LiMnCl4 [Fdd2, No. 43] was studied in r2SCAN+U+rVV10, where its formation energy equals -1.51 eV per atom.
Li5SrYbBi3 [I4mm, No. 107] was studied in r2SCAN+rVV10, where its density equals 6.45 g/cm³ and its cohesive energy equals 2.79 eV/atom.
NaPbI3 [R3c, No. 161] was studied in hybrid DFT (HSE06), where its theoretical band gap equals 2.92 eV.
Within r2SCAN+U, KV2O4 [Immm, No. 71] is found to have a formation energy of -2.39 eV per atom.
K3NpMo2O10 [P-1, No. 2] was studied in DFT (r2SCAN), where its formation energy equals -2.52 eV per atom.
Within DFT (r2SCAN), RuTaO4 [Cmmm, No. 65] is found to have a density of 8.47 g/cm³, an energy above competing phases of 114 meV/atom, a cohesive energy of 6.41 eV/atom and a states at Fermi level of 0.28 per eV per atom.
Co4Be3As [Cmmm, No. 65] was studied in DFT (r2SCAN), where its net magnetic moment equals 0.00 μB per atom.
Within r2SCAN+rVV10, GdCr2 [C2, No. 5] is found to have a density of 6.97 g/cm³, an energy above competing phases of 253 meV/atom, a cohesive energy of 3.68 eV/atom and a states at Fermi level of 0.91 per eV per atom.
NaV2F6 [C2/m, No. 12] was studied in r2SCAN+rVV10, where its density equals 3.53 g/cm³ and its cohesive energy equals 5.01 eV/atom.
Within r2SCAN+rVV10, K3AlTe3 [P21/c, No. 14] is found to have a theoretical least direct gap of 2.72 eV.
UGeAs [P4/nmm, No. 129] was studied in DFT (r2SCAN), where its volume equals 21.8 Å³ per atom.
Within a learned potential, in random cells that it relaxed and DFT didn't, LaZnSn [P-6m2, No. 187] (pair: Sn Zn) is found to have an ordering energy by a learned potential, in cells that it relaxed and DFT didn't of 95 meV per atom.
Within DFT (r2SCAN), Hf2Ga [I4/mcm, No. 140] is found to have a shear modulus of 71 GPa and a Young's modulus of 179 GPa.
Sr2HgPb [Fm-3m, No. 225] was studied in r2SCAN+rVV10, where its volume equals 32.5 Å³ per atom.
ZnMn4O8 [Cm, No. 8] was studied in r2SCAN+U, where its formation energy equals -1.90 eV per atom.
As measured, TlCl (Pm-3m) has a band gap of 3.2 eV (single crystal, luminescence excitation spectra). Within DD-RSH-CAM with spin-orbit coupling, TlCl [Pm-3m] is found to have a theoretical band gap of 2.73 eV.